Computed values

| Formula | Symmetry | Case | experiment | Functional | Remark | Result |
|---|---|---|---|---|---|---|
| AlCNb<sub>2</sub> | R3m, no. 160 | on the lattice of Nb2GaC | - | GGA-PBEsol | without LO-TO splitting | ω<sub>max</sub>(Γ) 658 cm-1 |
| Mo<sub>2</sub>Se<sub>3</sub>Te | P-6m2, no. 187 | - | - | DFT-LDA | doubtful | average electron effective mass 0.59 m₀ |
| NaS | Cmce | - | - | HSE06 hybrid DFT | - | calculated electronic band gap 2.98 eV |
| potassium bismuth sulfide | R3m, no. 160 | at 3 GPa | KBiS2 (alloy, Fm-3m) at ambient pressure: band gap = 1.23 eV (diffuse reflectance) | HSE06 hybrid DFT | - | calculated minimum vertical band gap 2.380 eV |
| InAlN2 | P3m1 | +0.8% uniaxial strain along [1-100] | - | r2SCAN meta-GGA | without LO-TO splitting | ω<sub>max</sub>(Γ) 724 cm-1 |
| GeI<sub>2</sub>Sr<sub>4</sub>Te | P2/m, no. 10 | - | - | HSE06 hybrid DFT | - | calculated minimum vertical band gap 0.689 eV |
| CuAl2-type diiron boride | - | at 4 GPa | Fe2B (tetragonal CuAl2-type, I4/mcm) at ambient pressure: ordered moment = 1.9 μB (for Fe) | GGA-PBEsol | - | density of states N(E) averaged over approximately E<sub>F</sub> ± 0.2 eV 0.856 states/eV per atom; spin polarisation near the Fermi level -5.48 %; max. atomic spin moment m<sub>s</sub> 1.619 μ_B |
| Al<sub>3</sub>AsP<sub>2</sub> | I-4m2, no. 119 | - | - | PET-MAD-S 1.6 (machine-learned potential) | - | mean atomic volume 21.3 A^3/atom |